DFT results

compound; symmetry; case; functional; remark; result; experimental value
Tl2LiYI6; Fm-3m; -; r2SCAN meta-GGA; -; V/N 40.9 A^3/atom; -
Ge1 O3 Zn1; Amm2, no. 38; uniaxially strained by +2.4% along [010]; r2SCAN+D3(BJ)-ATM; without LO-TO splitting; highest-frequency Γ mode without LO–TO splitting 824 1/cm; -
I1 O3 Rb1; R3m, no. 160; -; r2SCAN meta-GGA; -; V/N 18.7 A^3/atom; I1 O3 Rb1 (Pm-3m): volume 18.47 Å³/atom (diffraction)
ScZrNiZn; P4mm; -; DFT (PBEsol); -; "density of states within about 0.4 eV of the Fermi energy 0.866 states/eV per atom; highest zone-center phonon frequency of the computed cell 254.6 1/cm"; -
calcium magnesium oxide (CaMgO₂); P4/nmm, no. 129; -; r2SCAN-L; -; theoretical energy band gap 3.24 eV; -
Ta5Pd2; I4/mmm; +1.6% biaxial strain in the (001) plane; MACE-MPA-0 (machine-learned potential); -; lowest optical phonon frequency at Γ (imaginary shown as negative) 57.62 1/cm; -
Rh₃NiGa₂ intermetallic; P-3m1, no. 164; -; DFT (PBEsol); without LO-TO splitting; highest-frequency Γ mode without LO–TO splitting 247 1/cm; -
Ga2 In1 P1 Sb2; P3m1, no. 156; -; r2SCAN meta-GGA; "metallic, and in good metals electrons carry most of the heat; the lattice part leaves out scattering by electrons, so may be too high"; "lowest optical phonon frequency at Γ (imaginary shown as negative) 35.25 1/cm; direction-averaged lattice contribution to the thermal conductivity at 300 K 8.663 W m-1 K-1; lattice thermal conductivity κ_⊥ (normal to c) at 300 K 9.336 W m-1 K-1; κ_l,avg (300 K, no isotope scattering) 8.737 W m-1 K-1"; -